Computed values

When α-LiFeO2-type InLiO₂ (under biaxial strain of +3% in the (001) plane) is calculated with DFT (PBEsol) (remark: without LO-TO splitting), the highest optical phonon frequency at Γ is 507 cm-1.

When B2 AgMg (under biaxial strain of -1.5% in the (111) plane) is calculated with SevenNet-0 (machine-learned potential) (remark: without LO-TO splitting), the highest optical phonon frequency at Γ is 187 cm-1.

We ran MACE-MPA-0 (machine-learned potential) on gamma-ClCu (remark: without LO-TO splitting) and found that its highest optical phonon frequency at Γ is 143 cm-1. In experiments on it, the highest zone-centre phonon is 166 cm⁻¹ (4.2 K, inelastic neutron scattering).

When rhombohedral ordered HgSe₀.₅Te₀.₅ (space group R3m) is calculated with DFT (PBE) (remark: without LO-TO splitting), the highest optical phonon frequency at Γ is 148 cm-1.

We ran SevenNet-0 (machine-learned potential) on cubic HfO₃Pb (space group Pm3̄m) (lattice parameters set to PbTiO₃ values) (remark: without LO-TO splitting) and found that its highest optical phonon frequency at Γ is 731 cm-1.

When Ba2ZrSnO6 (space group P4/mmm) (+1% biaxial strain in the (001) plane, other dimensions held) is calculated with DFT (PBEsol) (remark: without LO-TO splitting), the highest optical phonon frequency at Γ is 700 cm-1.

We ran DFT (PBE) on orthorhombic LiNa₅S₆ (space group Amm2) (at 0.5 gigapascals) (remark: without LO-TO splitting) and found that its highest optical phonon frequency at Γ is 455 cm-1.

We ran SevenNet-l3i5 (machine-learned potential) on TiV2NbO8 (space group Pmmm) (remark: without LO-TO splitting) and found that its highest optical phonon frequency at Γ is 756 cm-1.